Calculated properties

As measured, PtIn2 (Fm-3m) has a volume of 21.37 Å³/atom (diffraction).
Q: What does N12 give for damiaoite (PtIn2)?
A: The cell volume per atom is 21.7 Å³ per atom.

Q: What does DFT-PBEsol give for Ti4InSiN2 (space group P-6m2, no. 187)?
A: The ρ(300 K) is 31.8 μΩ·cm.

Task: estimate the SevenNet-0 (machine-learned potential) result for MnGa2S4 (manganese gallium sulfide) (space group I-4, no. 82) (-3% biaxial strain parallel to (001)).
Answer: lowest zone-centre optic mode frequency (negative when imaginary) 88.01 cm⁻¹

Task: estimate the DFT (LDA) result for the Zn-Zr compound ZnZr3 (space group P-6m2, no. 187).
Answer: cell volume per atom 19.9 Å³ per atom

Q: What does PET-OMAD-S (machine-learned potential) give for Sc6Ga2O (scandium gallium oxide) (space group Fm-3m, no. 225)?
A: The shear modulus (VRH average) is 48.63 GPa, the modulus of elasticity (Hill average) is 121.7 GPa, the C11 is 136.0 GPa, the C12 is 54.25 GPa, the C44 is 54.61 GPa and the ν (Hill average) is 0.251.

Q: What does DFT-r2SCAN give for TiNb2RuN4 (titanium niobium ruthenium nitride) (space group P-3m1, no. 164)?
A: The ρ_calc is 7.838 g/cm^3, the average nearest-neighbor distance ⟨d_NN⟩ is 2.172 Å, the unit-cell edge length a is 2.952 Å, the c-axis lattice parameter is 10.97 Å and the average distance from the Nb site to its 6 nearest neighbors is 2.202 Å.

Task: estimate the DFT-HSE06 result for Rb2KInBr4 (rubidium potassium indium bromide) (space group P2/m, no. 10).
Answer: calculated E_g 3.88 eV

Task: estimate the DFT-HSE06 result for LuSeO3F (space group P2_1/m, no. 11).
Answer: calculated lowest direct bandgap 5.645 eV